First-principles data

According to PBE+U, Eu₅AgSn₃ (P6₃/mcm, no. 193) has a volume of 33.7 Å³/atom.

According to PET-OMAD-S (machine-learned potential), CaGaN (P4/nmm, no. 129) has a volume of 15.5 Å³/atom. Experimentally, it has a volume of 16.05 Å³/atom (diffraction).